First-principles data

Q: What does rSCAN give for a neutral missing rubidium atom in Au3Rb2KSb2 in R-3m (32-atom supercell)?
A: The calculated width of the largest electronic gap close to E_F is 0.870 eV and the calculated ε(lowest unoccupied) − ε(highest occupied) is 0.000 eV.

Q: What does DFT (PBEsol) give for Sc3In2N5 in Immm?
A: The cell volume per atom is 11.8 Å³/atom.

Task: estimate the PBE+D3(BJ) result for nitrogen incorporated on the sulfur sublattice (next to 2 Mo and 1 Ti) in ReMo2TiS8 in Pmm2 (1 out of 16).
Answer: density of states N(E) averaged over approximately E_F ± 0.4 eV 0.454 states/eV per atom

Task: estimate the DFT (PBEsol) result for the (010) face of ordered In0.4Ga0.2Al0.4As in Cm (film 4.1 angstroms in thickness).
Answer: calculated lowest direct band-gap energy E_dir 1.791 eV

Q: What does DFT (PBE) give for a thin (110)-oriented layer of FeRh (iron rhodium) (≈10 Å thick, Fe → In substitution at the outermost Fe sites)?
A: The electron work function is 4.30 eV.

Q: What does SevenNet-0 (machine-learned potential) give for a neutral missing palladium atom (8-fold site) in Pd5La in P6/mmm (La-rich limit, 36-atom supercell)?
A: The defect formation enthalpy ΔH_f is 0.37 eV.

Q: What does PET-MAD-S 1.6 (machine-learned potential) give for HfZrTiN3 in Imm2?
A: The lowest zone-center optical phonon frequency (negative if imaginary) is 139.0 1/cm.

Q: What does DFT (PBEsol) give for the (110) face of bcc iron (film 4.0 angstroms in thickness)?
A: The calculated energy band gap is 0.00 eV.
In experiments on bulk Fe (Im-3m), the band gap is 0 eV (a metal, no gap).

Task: estimate the DFT (PBEsol) result for the (0001) face of ilmenite cobalt titanate (film 4.6 angstroms in thickness).
Answer: net magnetization 0.60 Bohr magnetons per atom

Task: estimate the DFT-LDA result for the (110) face of zinc-blende ZnTe (film 13.1 angstroms in thickness).
Answer: surface energy 0.48 J/m²
Experiment gives it a surface energy of 0.56 J/m² ((110) face, fracture energy, fracture experiments).

Q: What does DFT (PBE) give for rhenium incorporated on the ruthenium sublattice in FeSi-type ruthenium monosilicide in P213 (6.25% Re-doped)?
A: The calculated ε(lowest unoccupied) − ε(highest occupied) is 0.000 eV.

Task: estimate the DFT (PBE) result for ordered Mg0.5Zn0.5O in R-3m.
Answer: calculated energy band gap 2.29 eV
Experiment gives Mg0.5Zn0.5O (alloy) a band gap of 4.5 eV (film).

Q: What does rev-vdW-DF2 give for a 2D slab of ordered Sn0.5Ge0.5S0.25Se0.75 in Pm (1-layer)?
A: The hole effective mass (harmonic mean over directions) is 0.237 m0.

Task: estimate the DFT (PBEsol) result for silicon incorporated on the gallium sublattice in AlGa2As3 in Imm2 (1 out of 10).
Answer: energy of substitution 1.39 eV

Task: estimate the PBE+SOC result for a 2D slab of Ga3In3Se4Te2 (remark: doubtful).
Answer: ionization potential (IP) 5.31 eV

Q: What does r2SCAN+D3(BJ) give for SnAl7Se6S2 in Cm (middle pair)?
A: The shortest Sn–Sn distance is 3.683 Å.

Q: What does SevenNet-l3i5+D3(BJ) (machine-learned potential) give for HgTe (mercury telluride) in P3221?
A: The cell volume per atom is 30.1 Å³/atom.
In experiments on HgTe (F-43m), the volume is 34.01 Å³/atom (diffraction).

Q: What does DFT-LDA give for NiCs2O2 in I4/mmm?
A: The maximum atom-resolved spin moment is 1.088 Bohr magnetons.

Task: estimate the PBE+D3(BJ) result for a neutral missing hafnium atom (site 2 of 2) in ordered Hf0.6Zr0.4S2 in P-3m1 (45-atom supercell).
Answer: mean radial displacement of the defect's first coordination shell (positive outward) -0.255 Å and largest host-atom relaxation distance 0.948 Å

Task: estimate the rev-vdW-DF2 result for a 2D slab of Hf3SSe5 in R3 (1-layer).
Answer: calculated lowest direct band-gap energy E_dir 1.486 eV

Task: estimate the DFT (PBE) result for nitrogen incorporated on the sulfur sublattice in ordered CdS0.5Se0.5 in R3m (1 out of 7) (remark: doubtful: it includes the strain energy of another functional's geometry).
Answer: energy of substitution 3.86 eV

Task: estimate the r2SCAN meta-GGA result for a 2D slab of GaIn2Se3 in P1 (1-layer) (remark: doubtful: it includes the strain energy of another functional's geometry).
Answer: formation energy -0.66 eV atom⁻¹

Task: estimate the DFT (PBEsol) result for HfZrO4 in Pc.
Answer: formation energy -3.59 eV atom⁻¹

Q: What does DFT (PBEsol) give for the (100) surface of AgCuAl in Imm2 (7.6 Å film)?
A: The density of states N(E) averaged over approximately E_F ± 0.2 eV is 0.263 states/eV per atom.